Simulation summary

SrAl6HfO12 in C2 | SevenNet-l3i5+D3(BJ) (machine-learned potential) | enthalpy of formation: -3.01 eV/atom
Hf2ZrTiO8 in Amm2 | GW (G0W0 from PBEsol) | theoretical smallest valence-to-conduction band gap at the same k-point: 4.636 eV
Co1 Mn2 Pd1 in P4/mmm | TPSS | N(E) within ~0.2 eV of EF: 0.486 states/eV per atom | Fermi velocity averaged over the Fermi surface: 3.608 10⁵ m/s | near-EF spin polarization: 59.74 % | highest spin moment of any atom: 3.489 μ_B
ordered Sc0.8Al0.2N in I4/mmm | r2SCAN | theoretical bandgap: 0.43 eV
AlPS4 (aluminium thiophosphate) in P-42c | PBE+D3(BJ) (remark: without LO-TO splitting) | top zone-centre optical mode: 583 cm⁻¹
C2 Si1 Zr1 in P3m1 | LDA (remark: doubtful) | electron band mass: 0.73 m0
Fe1 La1 Ni4 in P-6m2, -1.2% (11-20) biaxial strain | LDA | net magnetic moment μ: 0.65 Bohr magnetons per atom
YScAlN3 in Pm | MACE-MPA-0 (machine-learned potential) | Voigt–Reuss–Hill shear modulus: 86.80 GPa | modulus of elasticity (Hill average): 219.8 GPa | Poisson's ratio (Hill): 0.266 | longitudinal wave speed cL in a polycrystal: 7.571 km s⁻¹ | polycrystalline shear wave velocity: 4.275 km s⁻¹ | Debye temperature from elastic constants: 621.5 K
Ge1 O1 P2 Si1 in Cc | r²SCAN+D3(BJ) | harmonic mean of the directional hole effective masses: 0.668 m0
Hf1 O4 Sn1 in P-4m2 | PBE | atomic volume: 11.7 Å³/atom
Hf1 N3 Nb1 Ti1 in Imm2 | PBE | N(E) within ~0.2 eV of EF: 0.360 states/eV per atom
cubic gallium mononitride, +1.6% (001) biaxial strain | GFN1-xTB (tight binding) | elastic strain energy: 3.022 meV per atom | average of the two in-plane principal stresses (tension taken as positive): 2.308 GPa
tetragonal La2CoO4 in I4/mmm | PBE | N(E) within ~0.2 eV of EF: 0.417 states/eV per atom | highest spin moment of any atom: 1.563 μ_B [measured: La2CoO4 (phase not stated): ordered moment = 2.9 μB (single crystal, for Co, same in both magnetic phases, not corrected for zero-point reduction, neutron diffraction)]
PtSi (platinum monosilicide) in P63/mmc | revTPSS | N(E) within ~0.2 eV of EF: 0.347 states/eV per atom | Fermi velocity averaged over the Fermi surface: 9.209 10⁵ m/s | ΔE (vs. Pnma phase): 134.9 meV per atom
C1 Mo1 Sn1 Ti1 in Pmm2, 6 GPa | LDA | N(E) within ~0.2 eV of EF: 0.965 states/eV per atom
Rb3NaMg4F12 in Im-3m, +2.25% biaxial strain in the (111) plane | PET-OMat-S (machine-learned potential) | atomic volume: 14.1 Å³/atom
InGa2AlO6 in R3 | PBE+D3(BJ) (remark: doubtful) | harmonic mean of the directional hole effective masses: 1.596 m0
C1 N1 Nb1 Ti1 in P4/mmm | PET-OMat-S (machine-learned potential) | enthalpy of formation: -1.02 eV/atom
Ga2 In1 O6 Y1 in P-3m1 | r2SCAN | harmonic mean of the directional hole effective masses: 2.030 m0 | Voigt–Reuss–Hill shear modulus: 79.50 GPa | modulus of elasticity (Hill average): 209.1 GPa | single-crystal elastic constant C11: 275.0 GPa | single-crystal elastic constant C12: 139.6 GPa
Pb2ZrTiO6 (lead zirconate titanate 50/50) in R3m | LDA | theoretical smallest valence-to-conduction band gap at the same k-point: 2.678 eV
C2 I2 Sr1 Zr1 in Cm | PBEsol | theoretical bandgap: 0.00 eV
MnO2 (manganese(IV) oxide) in P42nm, +0.5% uniaxial strain parallel to [110] | PBE0 | highest spin moment of any atom: 2.536 μ_B [measured: unstrained MnO2 (rutile, P42/mnm): ordered moment = 2.34 μB (for Mn, neutron scattering)]
Bi2 Sn1 Sr1 in I4/mmm, -0.8% uniaxial strain parallel to [110] | PBEsol | a: 4.812 Å | unit-cell edge length c: 20.82 Å | ρ: 8.603 g/cm³ | average distance from each atom to its closest neighbor: 3.392 Å | d_min(Bi–first shell): 3.389 Å | maximum distance from Bi to its first-shell neighbors: 3.624 Å
Ca1 O8 Pt3 Sr1 in R3m | revPBE | harmonic mean of the directional hole effective masses: 2.538 m0